Q: What does PBEsol give for MnFeCo6 intermetallic in P4/mmm (biaxially strained by -0.8% in the (110) plane) (remark: doubtful)?
A: The calculated bandgap is 0.00 eV.

Task: estimate the HSE06 result for ordered CdS0.5Se0.5 in P3m1.
Answer: calculated smallest valence-to-conduction band gap at the same k-point 1.644 eV

Q: What does optB88-vdW give for ordered Hf0.5Zr0.25Ti0.25O2 in Pmm2 (under 10 GPa pressure) (remark: doubtful: the differences between the cells may be largely numerical noise or rounding)?
A: The mh* (harmonic average over directions) is 1.140 mₑ.

Q: What does rev-vdW-DF2 give for B2InP3 in Cmcm?
A: The volumetric mass density is 3.900 g cm⁻³, the average nearest-neighbour interatomic distance is 2.022 angstrom, the a-axis length is 3.138 angstrom, the unit-cell edge length b is 23.07 angstrom, the length of lattice vector c is 5.395 angstrom and the average nearest-neighbor distance at the 3-coordinate In site is 2.731 angstrom.

Q: What does PBEsol give for CCr3N3Ta in P3m1 (+0.8% strain applied along the [0001] axis) (remark: without LO-TO splitting)?
A: The highest optical phonon frequency at Γ is 743 cm-1.

Q: What does MACE-MPA-0 (machine-learned potential) give for BaPbRu2O6 in Imm2?
A: The average volume per atom is 13.2 Å³ per atom.

Task: estimate the r2SCAN+D4 result for Al4PS3Sb in P-6m2 (under 8 GPa pressure).
Answer: average volume per atom 18.8 Å³ per atom

Task: estimate the WC result for AsBrNi2 in P-4m2 (+1.2% strain applied along the [100] axis).
Answer: calculated bandgap 0.00 eV

Task: estimate the PBEsol+D3(BJ) result for the mercury sulfide HgS in P63mc (biaxially strained by +1.5% in the (0001) plane).
Answer: E(ε) − E(0) 3.167 meV atom⁻¹ and mean in-plane stress (negative in compression) 1.416 GPa

Task: estimate the WC result for Ga2AsSb in P3m1.
Answer: formation energy from the elements -0.19 eV/atom

Measurements on ZnS (P63mc) find a volume of 19.81 Å³/atom (diffraction).
Q: What does r2SCAN give for the zinc sulfide ZnS in P63/mmc?
A: The average volume per atom is 16.4 Å³ per atom.

Task: estimate the MACE-MPA-0 (machine-learned potential) result for TiTa3Co8 in P3m1 (+1.5% uniaxial strain along [0001], other dimensions held).
Answer: E(ε) − E(0) 2.534 meV atom⁻¹ and axial stress under uniaxial loading (tensile positive) 4.190 GPa

Task: estimate the PET-OMat-S (machine-learned potential) result for NiAs-type NiTe (uniaxial strain ∥ [0001]: -3%, transverse dimensions constant) (remark: without LO-TO splitting).
Answer: highest optical phonon frequency at Γ 230 cm-1

Task: estimate the MACE-MPA-0 (machine-learned potential) result for CrGeNbO6Sr in F-43m.
Answer: average volume per atom 12.7 Å³ per atom

Q: What does rev-vdW-DF2 give for Cl2Sb2WZr in P-6m2?
A: The calculated bandgap is 0.00 eV.

Q: What does MACE-MPA-0 (machine-learned potential) give for LaMn2Ge2 in I4/mmm (-1.5% biaxial strain in the (001) plane)?
A: The E(ε) − E(0) is 2.242 meV atom⁻¹ and the mean in-plane stress (negative in compression) is -1.310 GPa.

In experiments on InNi2 (P63/mmc) at ambient pressure, the volume is 12.97 Å³/atom (diffraction).
Task: estimate the r2SCAN result for hexagonal InNi2 in P63/mmc (under 10 GPa pressure).
Answer: average volume per atom 12.9 Å³ per atom

Q: What does rev-vdW-DF2 give for ordered Sn0.25Ge0.75Se0.5S0.5 in Pm?
A: The a-axis length is 4.338 angstrom, the unit-cell edge length b is 3.873 angstrom, the length of lattice vector c is 11.03 angstrom, the volumetric mass density is 5.006 g cm⁻³, the average nearest-neighbour interatomic distance is 2.508 angstrom and the lattice angle β of the conventional cell is 90.45 deg.

Task: estimate the PBEsol result for Th2Ag intermetallic in I4/mcm (keeping the Th2In lattice).
Answer: lowest zone-center optical phonon frequency (negative if imaginary) 45.50 cm-1

Q: What does PBE0@PBE give for a sheet of BiGe2Sb3Te8 (strained +1.5% along both in-plane axes)?
A: The calculated smallest valence-to-conduction band gap at the same k-point is 1.341 eV.

Q: What does PBE give for tetragonal LaOF in P4/nmm (remark: without LO-TO splitting)?
A: The highest optical phonon frequency at Γ is 484 cm-1.

Q: What does MS2 give for gamma-HTi in P42/mmc (under 2.5 GPa pressure)?
A: The calculated bandgap is 0.00 eV.

Task: estimate the PBE result for the hafnium zirconium tin oxide Hf2ZrSnO8 in Amm2 (remark: without LO-TO splitting).
Answer: highest optical phonon frequency at Γ 681 cm-1

Q: What does HSE06 give for the lithium scandium sulfide LiScS2 in R-3m (under biaxial strain of -3% in the (0001) plane, other dimensions fixed)?
A: The calculated bandgap is 2.06 eV.